Crystal	Symmetry	System	Method	Remark	Result	measured
cubic HfNb$_3$	Fm$\bar{3}$m, No. 225	-	DFT-r2SCAN	-	DOS near E$_F$ (about ±0.2 eV) 1.585 states/eV per atom; avg. Fermi velocity v$_F$ 4.636 10⁵ m/s; ħω_p (directional average) 7.735 eV; ρ$_{0λ}$ averaged over transport directions 4.350 10⁻¹⁶ Ω m²	-
tetragonal Cs$_4$GaBr$_5$	I4, No. 79	-	DFT-PBEsol	doubtful	m$_e$* 0.82 m₀	-
monoclinic Pb$_4$Cd$_2$S$_3$Se$_3$	C2/m, No. 12	-	DFT-r2SCAN	-	a-axis lattice constant 7.285 Å; length of lattice vector b 12.54 Å; c 7.284 Å; crystallographic density D$_x$ 7.410 g/cc; mean NN distance 2.838 Å; lattice angle β of the conventional cell 110.9 degrees	-
SiP	R-3m	at 1.5 GPa	revPBE0	-	theoretical E$_g$^dir 3.319 eV	SiP (Cmc21) at ambient pressure: band gap = 1.71 eV